Calculated properties

When trigonal ordered Sn0.25Si0.25Ge0.5 in #156 (at 4.5 GPa) is calculated with LDA (VWN), the electronic density of states near the Fermi level (within about 0.2 eV) is 0.109 states/eV per atom.

When tetragonal SnZnCu2S4 in #121 (+1.5% uniaxial strain parallel to [100]) is calculated with N12, the atomic volume is 20 Å³ per atom. As measured, unstrained SnZnCu2S4 (I-4) has a volume of 20.02 Å³/atom (293 K, diffraction).

We ran HSE on rhombohedral SnSb2S2Te2 in #160 (remark: doubtful: it includes the strain energy of another functional's geometry) and found that its heat of formation is -0.2 eV per atom.

When tetragonal Au4Mn in #87 is calculated with MACE-MPA-0 (machine-learned potential) (remark: without LO-TO splitting), the highest Γ-point phonon frequency is 142 cm-1.

We ran DSH on orthorhombic YRa2SbO6 in #71 (cell parameters taken from Ra2YBiO6) and found that its calculated E_g is 6.2 eV.

When monoclinic PtHgCl6 in #12 (-1.5% uniaxial strain parallel to [001]) is calculated with MACE-MPA-0+D3(BJ) (machine-learned potential), the elastic strain energy is 0.445 meV atom⁻¹ and the uniaxial stress σ (positive in tension) is -0.394 GPa.

When orthorhombic HgCdMg2S2Se2 in #25 ((010) biaxial strain, ε = +3%) is calculated with r²SCAN+D3(BJ), the wavenumber of the lowest-lying optical phonon at the Brillouin zone centre (negative if imaginary) is 28.64 cm-1, the one-third of the trace of the high-frequency dielectric tensor is 5.501 and the mean long-wavelength refractive index is 2.345.

We ran WC on tetragonal Ni2RuW in #139 (remark: doubtful) and found that its average Fermi velocity is 2.476 10⁵ m/s.

We ran MACE-MPA-0 (machine-learned potential) on orthorhombic Pb4SeS2Te in #65 and found that its heat of formation is -0.5 eV per atom.

When Mg5SSe4 in Immm (at 2 GPa) is calculated with DD-RSH-CAM, the calculated minimum direct band gap is 3.123 eV.

We ran HSE on orthorhombic GaLaO3 (under biaxial strain of +1.5% in the (001) plane, other dimensions fixed) and found that its calculated minimum direct band gap is 5.265 eV. When unstrained GaLaO3 (Pnma) is measured, the band gap is 4.4 eV.

We ran rVV10 on rhombohedral ordered AlP0.5As0.5 in #166 ((0001) biaxial strain, ε = +1.6%) and found that its electronic density of states near the Fermi level (within about 0.2 eV) is 0.355 states/eV per atom.

When trigonal PtZrS3Te in #156 is calculated with rVV10 (remark: without LO-TO splitting), the highest Γ-point phonon frequency is 304 cm-1.

We ran GGA-PBEsol on monoclinic Sc2SrBaSe6 in #8 and found that its heat of formation is -1.6 eV per atom.

We ran GGA-PBEsol on tetragonal MgEu4Ba in #123 and found that its wavenumber of the lowest-lying optical phonon at the Brillouin zone centre (negative if imaginary) is 38.24 cm-1.

When K2Tl3InBr6 in C2 is calculated with r²SCAN, the average bond length from Tl to its 6 closest atoms is 3.344 angstrom and the average bond length from In to its 6 closest atoms is 3.329 angstrom.

When chalcopyrite MgSiAs2 ((001) biaxial strain, ε = +1.5%) is calculated with r²SCAN, the atomic volume is 24 Å³ per atom.

We ran rVV10 on orthorhombic VNO2F6 in #65 (at 4 GPa) (remark: doubtful: it relaxed to a cell whose proportions differ from the given one's by over 8%) and found that its atomic volume is 11 Å³ per atom.

We ran HSE on tetragonal CdAs2 in #98 (-0.75% uniaxial strain parallel to [110]) and found that its calculated minimum direct band gap is 1.482 eV, its elastic strain energy is 0.313 meV atom⁻¹ and its uniaxial stress σ (positive in tension) is -0.509 GPa.

When Fr2K3I2Br3 in C2/m is calculated with PET-MAD-S 1.6 (machine-learned potential), the Hill-averaged shear modulus G_H is 4.33 GPa, the Young's modulus (Voigt–Reuss–Hill average) is 11.23 GPa, the polycrystalline Poisson's ratio ν (Hill average) is 0.298, the v_L (polycrystal) is 2.009 km s⁻¹, the aggregate shear-wave velocity V_S is 1.078 km s⁻¹ and the Debye temperature derived from elastic moduli is 99.21 K.

We ran vdW-DF2 on CIN in R3m (at 1 GPa) and found that its wavenumber of the lowest-lying optical phonon at the Brillouin zone centre (negative if imaginary) is 143.2 cm-1.

We ran r²SCAN on monoclinic Ga4N2PSb in #8 (remark: without LO-TO splitting) and found that its highest Γ-point phonon frequency is 681 cm-1.

When Rb2CdF6 in Fm-3m is calculated with LDA (remark: doubtful: a missing or small moment may come from starting with too little spin, or none), the electronic density of states near the Fermi level (within about 0.2 eV) is 0.852 states/eV per atom.

When hexagonal BeKP in #187 is calculated with r²SCAN, the heat of formation is -0.6 eV per atom.